Computed values

Task: estimate the PET-MAD-S 1.6 (machine-learned potential) result for PbCd<sub>2</sub>P<sub>2</sub> in P-4m2 (using the Mg<sub>2</sub>PbP<sub>2</sub> cell parameters).
Answer: B<sub>0</sub> 75 GPa

Q: What does DFT-PBE give for NbN in Fm-3m (remark: without LO-TO splitting)?
A: The top zone-centre optical mode is 384 cm⁻¹.

Task: estimate the revTPSS result for TiHf<sub>2</sub>N<sub>3</sub> in P-3m1 (+4.5% biaxial (0001) strain at constant perpendicular cell length).
Answer: calculated band gap 0.00 eV

Q: What does DFT-PBE give for Al<sub>2</sub>ScYO<sub>6</sub> in P-3m1?
A: The unit-cell edge length a is 3.359 Å, the c is 11.57 Å, the volumetric mass density is 4.169 g/cm^3 and the mean nearest-neighbour distance is 1.939 Å.

Q: What does SevenNet-l3i5 (machine-learned potential) give for Pb2SbNbO6 in Pmm2?
A: The softest optical mode frequency at q = 0 (negative if unstable) is -166.7 cm⁻¹.

Task: estimate the DFT (LDA) result for PbSiN<sub>2</sub> in P3m1 (remark: doubtful: it includes the strain energy of another functional's geometry).
Answer: formation energy from the elements -0.52 eV atom⁻¹

Q: What does PBE+U give for OsFeSr<sub>2</sub>O<sub>6</sub> in I4/mmm?
A: The unit-cell edge length a is 5.643 Å and the c is 7.901 Å.

Q: What does DFT (r2SCAN) give for B<sub>2</sub>PN in P-4m2?
A: The softest optical mode frequency at q = 0 (negative if unstable) is 425.6 cm⁻¹.

Task: estimate the DFT-PBEsol result for CoRuSi<sub>4</sub> in R-3m (4 GPa).
Answer: V/N 13.3 Å3/atom

Q: What does GW (G0W0@PBE) give for Ga<sub>2</sub>ScN<sub>3</sub> in P3m1?
A: The calculated band gap is 3.02 eV.

Q: What does DFT-PBE give for Ni<sub>2</sub>GeSi in Pmc2<sub>1</sub>?
A: The unit-cell edge length a is 3.415 Å, the b-axis lattice constant is 5.747 Å, the c is 5.294 Å, the volumetric mass density is 6.972 g/cm^3 and the mean nearest-neighbour distance is 2.319 Å.

Task: estimate the PET-MAD-S 1.6 (machine-learned potential) result for CaRb<sub>2</sub>H<sub>4</sub> in I4/mmm (-3% biaxial (110) strain at constant perpendicular cell length).
Answer: E(ε) − E(0) 5.755 meV/atom and mean in-plane normal stress in the tension-positive convention -1.558 GPa

Task: estimate the DFT-PBE result for Hg3SSeTe in Imm2 (with the lattice vectors of Pb3SSeTe).
Answer: mean nearest-neighbour distance 2.651 Å and average distance from the Hg site to its 6 nearest neighbors 3.187 Å

Task: estimate the DFT-PBE result for CsLiCrO4 in F-43m (remark: doubtful).
Answer: harmonic mean of the directional hole effective masses 2.976 m0

Task: estimate the PBE+D3(BJ) result for Bi<sub>2</sub>Sb<sub>2</sub>Se<sub>3</sub>Te<sub>3</sub> in Cm.
Answer: minimum first-shell distance around Bi 2.914 Å and maximum first-shell Bi–neighbour separation r<sub>max</sub> 3.155 Å

In experiments on unstrained CuCl (F-43m), the volume is 19.90 Å³/atom (diffraction).
Task: estimate the GFN1-xTB (tight binding) result for nantokite (CuCl) (uniaxial strain ∥ [110]: +1.5%).
Answer: V/N 20.9 Å3/atom

Q: What does hybrid DFT (HSE06) give for FeO4 in C2/c (on the lattice of RuO4)?
A: The calculated band gap is 1.82 eV.

As measured, TiS2 (P-3m1) has a formation enthalpy of -407 kJ/mol (powder, thermochemical tables of Kubaschewski et al.).
Q: What does PET-MAD-S 1.6 (machine-learned potential) give for TiS<sub>2</sub> in P-3m1 (remark: doubtful: it includes the strain energy of another functional's geometry)?
A: The formation energy from the elements is -1.51 eV atom⁻¹.

Q: What does DFT-PBE give for K2Li3GaO4 in P21/c?
A: The V/N is 12.8 Å3/atom.

Q: What does DFT (LDA) give for ReSnS<sub>2</sub>Se<sub>2</sub> in P3m1 (-3% (0001) biaxial strain)?
A: The calculated band gap is 0.00 eV.

Task: estimate the SevenNet-l3i5 (machine-learned potential) result for IrSrBaO<sub>4</sub> in I4mm (+2.4% biaxial (001) strain at constant perpendicular cell length).
Answer: E(ε) − E(0) 12.79 meV/atom and mean in-plane normal stress in the tension-positive convention 5.209 GPa

Q: What does HSE06@PBE give for Ga2AlAs3 in Cm (Cm order with 50% unlike pairs)?
A: The calculated band gap is 1.34 eV.

Task: estimate the DFT (LDA) result for SnGe in R-3m (+1.5% (0001) biaxial strain).
Answer: E(ε) − E(0) 4.422 meV/atom and mean in-plane normal stress in the tension-positive convention 1.656 GPa

Q: What does DFT (r2SCAN) give for ZrNbN<sub>2</sub> in P4/mmm?
A: The V/N is 11.4 Å3/atom.